First-principles data

AuBiSeTe [R3m, #160] was studied in PBEsol, where its calculated band gap E_g equals 0.00 eV.

Within HSE03, cubic LaAlO3 [Pm-3m, #221] (+2% (111) biaxial strain, out-of-plane dimension fixed) is found to have a calculated lowest direct bandgap of 4.595 eV. As measured, unstrained LaAlO3 (perovskite, R-3c) has a band gap of 5.6 eV.

Within PET-OMat-S (machine-learned potential), MoNb5N6 [P-6m2, #187] is found to have a bulk modulus of 321 GPa.

Within PBEsol, Fe3PtNi8 [Pmmm, #47] (+3% (001) biaxial strain, out-of-plane dimension fixed) is found to have a calculated band gap E_g of 0.00 eV.

ordered PbS0.5Se0.5 [P4/mmm, #123] was studied in r2SCAN, where its E_f equals -0.66 eV per atom.

Within r2SCAN, a nanosheet of ordered In0.75Ga0.25Se0.75S0.25 (-1.5% in-plane biaxial strain) (remark: doubtful) is found to have an IP of 6.37 eV.

MoTe4Br [P-1, #2] was studied in PBE+D3(BJ) (remark: doubtful), where its CBM effective mass equals 0.39 m₀.

cubic CsSnBr3 [Pm-3m] (-0.5% biaxial strain in the (110) plane) was studied in r2SCAN, where its calculated lowest direct bandgap equals 0.632 eV.

CdPb6Se2Te5 [R3m, #160] was studied in LDA, where its calculated lowest direct bandgap equals 0.724 eV.

Within Stillinger-Weber (force field), ordered HgSe0.25Te0.5S0.25 [P1, #1] is found to have a bulk modulus of 49 GPa.

Within PET-OMat-S (machine-learned potential), a nanosheet of Nb3WS4Se4 (uniaxially strained in-plane by +1%, normal to a shortest lattice vector) is found to have an E_strain of 0.655 meV per atom and a uniaxial stress (tension positive) of 0.673 N/m.

A sheet of SnGeTe2 (+1% biaxial strain in its plane) was studied in PBEsol, where its direction-averaged hole mass m_h (harmonic mean) equals 0.111 m₀, its E_strain equals 1.560 meV per atom and its avg. in-plane σ_2D (tension > 0) equals 0.585 N/m.

InAl2Sb3 [P3m1] was studied in PBEsol, where its C33 equals 94.63 GPa, its C44 equals 22.78 GPa, its ν_H equals 0.279, its estimated Vickers hardness (empirical correlation) equals 3.897 GPa, its longitudinal acoustic velocity (polycrystalline average) equals 4.205 km/s and its v_t (polycrystal) equals 2.327 km/s.

WGa4 [Immm, #71] was studied in PBEsol, where its mean density of states in a window of roughly ±0.2 eV centred on E_F equals 0.305 states/eV per atom.

ordered Ta0.5Nb0.5Sb [P1, #1] (P1-ordered, unlike-pair fraction 69%) was studied in MS2 (remark: doubtful: it includes the strain energy of another functional's geometry), where its energy per atom referenced to the Imm2 atomic arrangement equals -0.175 meV per atom.

Within PET-OMAD-S (machine-learned potential), rock-salt PbTe [Fm-3m] is found to have a volume of 33.4 A^3/atom. In the lab, it shows a volume of 33.73 Å³/atom (diffraction).